{"compound": "Mo2STe3", "space_group": "P3m1", "system": "P3m1 order with 22% unlike pairs", "method": "rev-vdW-DF2", "cell parameter a [Å]": 3.442, "cell length c [Å]": 13.66, "volumetric mass density [g/cm^3]": 7.189, "average nearest-neighbor distance [Å]": 2.632}
{"compound": "S", "space_group": "C2/m", "system": "at 8 GPa", "method": "r²SCAN+D3(BJ)", "cell parameter a [Å]": 9.928, "lattice parameter b [Å]": 6.666, "cell length c [Å]": 4.854, "volumetric mass density [g/cm^3]": 2.890, "average nearest-neighbor distance [Å]": 1.860, "minimum first-shell coordination distance d_min of S [Å]": 1.858, "expt.": "S (S8 molecular solid, Fddd) at ambient pressure: density 2.07 g/cm³ (298 K)"}
{"compound": "orthorhombic barium germanide Ba3Ge4", "space_group": "Cmmm", "system": "-1% biaxial strain in the (001) plane", "method": "r²SCAN", "cell parameter a [Å]": 11.69, "lattice parameter b [Å]": 12.16, "cell length c [Å]": 12.27, "volumetric mass density [g/cm^3]": 5.348, "average nearest-neighbor distance [Å]": 2.913, "minimum first-shell coordination distance d_min of Ba [Å]": 3.282, "expt.": "Ba3Ge4 (Cmmm): a = 11.799, b = 12.21, c = 12.097 Å (diffraction, on the paper's own axes)"}
{"compound": "ZrTiPd2Cu2Al2", "space_group": "P-4m2", "system": "+1.5% uniaxial strain along [001]", "method": "r²SCAN", "cell parameter a [Å]": 4.343, "cell length c [Å]": 6.395, "volumetric mass density [g/cm^3]": 7.337, "average nearest-neighbor distance [Å]": 2.663, "minimum first-shell coordination distance d_min of Al [Å]": 2.628, "first-shell Al bond distance (max.) [Å]": 3.198}
{"compound": "orthorhombic Sn2Ge3Se2Te3", "space_group": "Imm2", "method": "GGA-PBEsol", "cell parameter a [Å]": 4.162, "lattice parameter b [Å]": 5.962, "cell length c [Å]": 21.31, "volumetric mass density [g/cm^3]": 6.255, "average nearest-neighbor distance [Å]": 2.833}
{"compound": "C6H12O2", "space_group": "P-1", "method": "r²SCAN+D3(BJ)", "cell parameter a [Å]": 4.631, "lattice parameter b [Å]": 7.471, "cell length c [Å]": 9.823, "volumetric mass density [g/cm^3]": 1.176, "average nearest-neighbor distance [Å]": 1.116, "expt.": "a = 4.727, b = 7.696, c = 10.139 Å (single crystal, 150 K, single-crystal X-ray diffraction, on the paper's own axes)"}
{"compound": "tetragonal intermetallic Ag8Ni", "space_group": "I4/mmm", "method": "GGA-PBEsol", "cell parameter a [Å]": 8.502, "cell length c [Å]": 3.969, "volumetric mass density [g/cm^3]": 10.67, "average nearest-neighbor distance [Å]": 2.778}
{"compound": "orthorhombic In2TeSe", "space_group": "Ima2", "method": "GGA-PBEsol", "cell parameter a [Å]": 6.873, "lattice parameter b [Å]": 8.165, "cell length c [Å]": 8.161, "volumetric mass density [g/cm^3]": 6.327, "average nearest-neighbor distance [Å]": 2.877}